{"compound": "BeCaAsH", "space_group": "P3m1, trigonal", "method": "r²SCAN", "ΔHf [eV/atom]": -0.9}
{"compound": "SnAlTi4C2", "space_group": "P-6m2, hexagonal", "method": "GGA-PBEsol", "atomic volume [Å3/atom]": 14}
{"compound": "ThCr2Si2-type BaRu2As2", "space_group": "I4/mmm", "measured": "band gap 0 eV (a metal, no gap)", "method": "r²SCAN", "calculated bandgap [eV]": 0.0}
{"compound": "ordered MgS0.2Se0.8", "space_group": "Immm, orthorhombic", "system": "+3.6% uniaxial strain along [010]", "method": "GGA-PBEsol", "remark": "without LO-TO splitting", "ω_max(Γ) [cm⁻¹]": 322}
{"compound": "D03 YMg3", "method": "r²SCAN", "electron-phonon coupling constant λ": 0.249, "mean free path le of conduction electrons at 300 K [nm]": 11.79}
{"compound": "Ba2GeO4", "space_group": "I4/mmm, tetragonal", "system": "+1% uniaxial strain along [001]", "method": "HISS", "calculated minimum direct energy gap [eV]": 5.664, "strain energy [meV per atom]": 0.589, "σ (uniaxial, tension positive) [GPa]": 1.269}
{"compound": "ordered ScAs0.25Sb0.75", "space_group": "Cmmm, orthorhombic", "method": "mBEEF", "ΔHf [eV/atom]": -1.1}
{"compound": "Hg2MgS3", "space_group": "Cmc21, orthorhombic", "method": "PET-OMAD-S (machine-learned potential)", "remark": "without LO-TO splitting", "ω_max(Γ) [cm⁻¹]": 341}
{"compound": "MnCo2Al", "space_group": "Fm-3m", "method": "r²SCAN+SOC", "electronic density of states near the Fermi level (within about 0.2 eV) [states/eV per atom]": 0.559, "largest on-site spin moment [Bohr magnetons]": 2.945, "maximum absolute local orbital moment [Bohr magnetons]": 0.012}
{"compound": "TiRhPdCu", "space_group": "Pmmm", "system": "on the lattice of ZrRhPdCu", "method": "LDA", "electronic density of states near the Fermi level (within about 0.2 eV) [states/eV per atom]": 0.313, "mean Fermi velocity ⟨vF⟩ [10⁵ m/s]": 2.938}
{"compound": "La4O", "space_group": "Pm-3m", "method": "HSEsol", "calculated bandgap [eV]": 0.0}
{"compound": "Zn3CdMg2O6", "space_group": "P3m1, trigonal", "system": "-1.6% biaxial strain in the (10-10) plane", "method": "MACE-MPA-0 (machine-learned potential)", "atomic volume [Å3/atom]": 10}
{"compound": "TiScBa2O6", "space_group": "Fm-3m, cubic", "method": "LDA", "electronic density of states near the Fermi level (within about 0.2 eV) [states/eV per atom]": 0.682}
{"compound": "Rh2Zr", "space_group": "Fd-3m, cubic", "system": "on the lattice of ZrCo2", "method": "r²SCAN", "average nearest-neighbor distance [angstrom]": 2.557, "average of the 6 shortest interatomic distances from the Rh site [angstrom]": 2.418}
{"compound": "tetragonal GeO2", "system": "+2% uniaxial strain along [110]", "measured": "unstrained GeO2 (rutile, P42/mnm): band gap 4.6 eV (single crystal, spectroscopic ellipsometry)", "method": "B3LYP", "calculated minimum direct energy gap [eV]": 3.841}
{"compound": "ordered ZrSi0.5Ge0.5O4", "space_group": "I-4m2, tetragonal", "method": "r²SCAN", "aggregate shear-wave velocity VS [km/s]": 4.430, "Debye temperature (elastic) [K]": 655.1}
{"compound": "ZnPtTi", "space_group": "P-3m1, trigonal", "method": "r²SCAN", "ΔHf [eV/atom]": -0.8}
{"compound": "Cu5Au2Ag", "space_group": "Cmmm, orthorhombic", "method": "r²SCAN", "ΔHf [eV/atom]": 0.0}
{"compound": "Sr3Al2O6", "space_group": "I4/mmm", "system": "at 6 GPa", "measured": "Sr3Al2O6 (Pa-3) at ambient pressure: band gap 6.3 eV", "method": "HSE06", "calculated minimum direct energy gap [eV]": 3.886}
{"compound": "Cu3Ti-type SnCu3", "system": "-3.6% biaxial strain in the (010) plane", "measured": "unstrained SnCu3 (Pmmn): volume 14.05 Å³/atom (diffraction)", "method": "HSE06", "atomic volume [Å3/atom]": 14}
{"compound": "BiLa2O2", "space_group": "I4/mmm, tetragonal", "system": "+2.25% shear strain between [001] and [100]", "method": "mBEEF", "electronic density of states near the Fermi level (within about 0.2 eV) [states/eV per atom]": 0.153}
{"compound": "Cu4HfTe4", "space_group": "I-42m", "method": "r²SCAN+SOC", "me* [m₀]": 0.77}
{"compound": "rhombohedral In2O3", "system": "+0.75% biaxial strain in the (11-20) plane", "measured": "unstrained In2O3 (corundum (α), R-3c): optical gap 3.7 eV", "method": "DD-RSH-CAM+SOC", "calculated bandgap [eV]": 3.7}
{"compound": "Al6P5As", "space_group": "C222, orthorhombic", "system": "+1.6% uniaxial strain along [010]", "method": "DD-r²SCANH", "calculated bandgap [eV]": 2.3}